chromium boride CrB, (001) slab, ca. 9 Å thick, outermost chromium exchanged for molybdenum
functional: GGA-PBEsol
mean nearest-neighbour (NN) spacing: 1.957 Å
thickness t measured between outermost atomic centres: 7.413 Å
nearest-neighbour distance from a substitution site to the rest of the slab: 2.182 Å

Hf-Pd-Bi compound HfPdBi in I4mm, (110) face, t_film = 11.9 Å
functional: GGA-PBEsol
N(E) within ~0.2 eV of EF: 0.721 states/eV per atom

C11b WSi2, C_i^{×} center, 27 atoms/cell
functional: RPBE
N(E) within ~0.4 eV of EF: 0.153 states/eV per atom

Sr-Pd-Pb compound Sr4PdPb in Pmn21, (100) face, t_film = 8.0 Å
functional: GGA-PBE
remark: doubtful: the gap is so narrow that the bands may be crossed or inverted
computed minimum direct band gap: 0.070 eV

Sn2GeSeTe2 in P3m1
functional: PET-OMAD-S (machine-learned potential)
modulus of rigidity (Hill average): 20.72 GPa
isotropic Young's modulus in the Voigt–Reuss–Hill (VRH) scheme: 52.67 GPa
elastic stiffness constant C11: 71.60 GPa
elastic stiffness constant C12: 20.15 GPa
elastic stiffness constant C13: 28.66 GPa
elastic stiffness constant C33: 49.43 GPa

hcp Ni (0001) in P63/mmc, t_film = 12.1 Å
functional: GGA-PBEsol
magnetization M: 0.65 Bohr magnetons per atom

Nb2C in Pnma, (100) surface, 16.3 Å film
functional: r²SCAN
mean nearest-neighbour (NN) spacing: 2.157 Å
vertical distance between the film's topmost and bottommost nuclei: 15.01 Å
minimum nearest-neighbour distance: 2.087 Å

GeSe2 in I-42d
functional: GGA-PBE
lattice constant a: 6.062 Å
c lattice constant: 9.647 Å
experiment: a = 5.731, c = 9.691 Å (powder X-ray diffraction)

beta-BiI in C2/m
functional: HSE
computed band gap: 1.22 eV
experiment: band gap = 0.14 eV (ARPES on cleaved)

GaAlBAs3 (11-20) in P3m1, t_film = 9.6 Å
functional: SCAN
VBM depth below vacuum: 5.22 eV

barium copper zinc arsenide BaCuZnAs2 in I-4m2
functional: PET-OMat-S (machine-learned potential)
bulk modulus K: 50 GPa

SnSi2Ge3 in P3m1, V_Si^{×} center (site 2 of 2), 24 atoms/cell
functional: WC
N(E) within ~0.4 eV of EF: 0.194 states/eV per atom

ScGeSbTe4, neutral Te-on-Sb antisite in a sheet, 28-atom cell
functional: GGA-PBEsol
thickness t measured between outermost atomic centres: 10.75 Å
mean outward displacement of first-shell atoms from the defect site: 0.082 Å
maximum host-atom displacement: 1.415 Å

CoNiB in Ima2, (010) surface, 5.0 Å film
functional: GGA-PBE
mean nearest-neighbour (NN) spacing: 1.977 Å
vertical distance between the film's topmost and bottommost nuclei: 4.016 Å
minimum nearest-neighbour distance: 1.940 Å

yttrium bismuth oxide Y2BiO2 in I4/mmm
functional: r²SCAN
N(E) within ~0.4 eV of EF: 0.119 states/eV per atom

hafnium zirconium oxide HfZr3O8 in Amm2, La_Zr center (site 2 of 2), on 1 of 6 sublattice sites
functional: GGA-PBEsol
total magnetic moment per cell: 0.970 μB
maximum local spin moment: 0.100 μB

Na-Y-Ag-In compound NaYAgIn, (110) slab, ca. 8 Å thick, outermost indium exchanged for thallium
functional: r²SCAN
work function Φ: 3.36 eV

CdO in Fm-3m
functional: GGA-PBEsol
remark: doubtful
longitudinal wave speed cL in a polycrystal: 5.040 km/s
polycrystalline transverse sound velocity: 2.397 km/s
Debye temperature from elastic wave velocities: 341.3 K
experiment: Debye temperature = 450 K

kagome FeGe (10-10), t_film = 5.7 Å
functional: LDA
magnetization M: 0.89 Bohr magnetons per atom

Co in Fm-3m, (110) surface, 3.7 Å film
functional: GGA-PBE
mean nearest-neighbour (NN) spacing: 2.322 Å
vertical distance between the film's topmost and bottommost nuclei: 2.267 Å
minimum nearest-neighbour distance: 2.267 Å

Pd-In compound PdIn2 in I4/mmm
functional: LDA
N(E) within ~0.2 eV of EF: 0.246 states/eV per atom
average vF: 11.21 10⁵ m/s

AuGaTe2 in P3m1, (11-20) surface, 4.4 Å film
functional: LDA
VBM depth below vacuum: 5.54 eV

lanthanum lutetium yttrium oxide La2LuYO6 in Pm
functional: GGA-PBEsol
lattice constant a: 5.827 Å
b lattice parameter: 3.746 Å
c lattice constant: 6.586 Å

strontium calcium fluoride SrCa2F6 in Immm, (110) face, t_film = 6.5 Å
functional: PET-MAD-S 1.6+D3(BJ) (machine-learned potential)
E_surf: 0.55 J m-2

magnesium zinc oxide MgZnO2 in P3m1
functional: r²SCAN
lattice constant a: 3.261 Å
c lattice constant: 5.128 Å

PdSeS (100) in Pca21, t_film = 5.8 Å
functional: WC
remark: doubtful: it includes the strain energy of another functional's geometry
E_surf: 0.28 J m-2

SiGe in P3m1, V_Si^{×} center (site 2 of 4), 32 atoms/cell
functional: GGA-PBEsol
computed energy gap between occupied and unoccupied states: 0.000 eV

MoCrAl in I4mm
functional: GGA-PBE
remark: doubtful; without LO-TO splitting
highest-frequency Γ mode without LO–TO splitting: 350 cm^-1

defect chalcopyrite CdAl2Se4 in I-4, Ag_Cd center, on 1 of 5 sublattice sites
functional: GGA-PBEsol
remark: doubtful: the moment doesn't fit the electron count, so bands are partly filled on this k-mesh
total magnetic moment per cell: 0.543 μB
maximum local spin moment: 0.080 μB

CaY2Te2Se2 in P2/m
functional: GGA-PBEsol
remark: doubtful
conduction-band effective mass: 0.33 m0

yttrium niobium oxide YNbO4 in P2/c, N_O center (4-fold site), 6.25% N doping
functional: GGA-PBEsol
lattice constant a: 5.056 Å
b lattice parameter: 5.417 Å
c lattice constant: 5.339 Å
mean distance between the dopant and the closest atom: 1.973 Å
volume change per atom: 0.783 %

griceite (LiF), H_F center, on 1 of 27 sublattice sites
functional: GGA-PBE
energy of substitution: 5.17 eV